orthorhombic aluminum metaborate (AlB3O6) in Iba2 by r²SCAN+rVV10 → V/N 9.2 Å³ per atom
hexagonal Li5Ir2PdPt2 in P-6m2, wavelength: 633, thickness: 10 by r²SCAN+rVV10 → minimum plasma energy over polarizations 0.40 eV, ratio of the second-largest to the largest principal plasma energy 1, reflectance at 633 nm 52 %, quasi-static Q_LSPR (−ε_1/ε_2) at 633 nm 0.16, lightness index L* 78, a* value 0.00
trigonal Au3ScBr6 in P312 by r2SCAN → net magnetization 0.00 μB per atom
orthorhombic AgTe2 in Pnnm by r2SCAN → V/N 29.4 Å³ per atom
monoclinic HgPtO2 in C2/m by HSE06 → computed E_g 1.93 eV
Te2IBr in C2/m by a calculation of effective masses (r²SCAN on HSE06+D3's structure, without spin-orbit coupling) → average hole effective mass 0.85 m0, conduction-band density of states effective mass 0.52 m0, m*_e along the lightest axis 0.15 m0, heaviest principal electron mass 3.48 m0, energy separation to the next conduction band at the CBM 0.24 eV, density of states effective mass of holes m_dh 1.57 m0
Sb2SiO5 in P21/c by r2SCAN → V/N 16.3 Å³ per atom
zincblende Ge0.5Si0.5 by r2SCAN → theoretical density 3.92 g cm⁻³, formation energy ΔE_cp relative to the most competing phases 14 meV/atom, cohesive energy of the solid 4.26 eV atom⁻¹
triclinic PbPtF8 in P-1 by r²SCAN+rVV10 → theoretical density 7.12 g cm⁻³, formation energy ΔE_cp relative to the most competing phases 5 meV/atom, cohesive energy of the solid 3.41 eV atom⁻¹
orthorhombic sodium hydroxide (NaOH) in Pbcm by HSE06 → high-frequency dielectric constant 2.24, wavenumber of the lowest optical phonon at the Γ point 96 cm^-1, maximum zone-center phonon frequency with LO-TO splitting 3808 cm^-1
CuAu-ordered GaAlAs2 in P-4m2 by HSE06 → computed smallest valence-to-conduction band separation at the same k-point 1.82 eV
rhombohedral RbPt2S3 in R-3m by HSE06 → computed smallest valence-to-conduction band separation at the same k-point 2.17 eV
gamma-palladium(II) chloride by rev-vdW-DF2 → computed E_g 0.51 eV
monoclinic SbAsO3 in Cc by r²SCAN+rVV10 → static dielectric constant 8.3
Lu3YSn2C2 in P3m1 by PBEsol, quasi-harmonic to first order → PBEsol coefficient of linear thermal expansion (CLTE) at room temperature, averaged over the three axes 11.3 ppm/K, mean linear CTE (300–1000 K, PBEsol) 11.8 ppm/K, PBEsol Grüneisen parameter γ at room temperature 1.62, PBEsol thermal pressure coefficient at room temperature 2.98 MPa/K
Na3TbTl4 in R3m by r2SCAN → theoretical density 8.00 g cm⁻³, DOS(E_F) 0.394 per eV per atom
behoite (beryllium hydroxide) by r²SCAN+rVV10 → formation enthalpy -1.85 eV atom⁻¹; vs measured: formation enthalpy = -904 kJ/mol (298 K)
tetragonal Cs2VOF5 in I4mm by DD-r²SCANH with spin-orbit coupling → bandgap difference (lowest direct − fundamental, DD-r2SCANH) 0.00 eV
cubic barium titanate by r²SCAN+rVV10 → V/N 12.6 Å³ per atom; vs measured: volume = 13.61 Å³/atom (diffraction)
cubic TlBi in Fm-3m by r2SCAN → net magnetization 0.00 μB per atom
orthorhombic HCN in Imm2 by r²SCAN, for one domain at 0 K → unsigned longitudinal piezoelectric modulus d in the c direction 15.8 pC/N
cubic MgRh2Sn in Fm-3m by r2SCAN → ρ(300 K) 7.2 μΩ-cm
LiBa5Au in P-6m2 by r2SCAN → net magnetization 0.03 μB per atom
PrAuSb2 in P4/nmm by PBEsol, harmonic → antimony mean force constant ⟨F⟩ calculated with PBEsol 91 N/m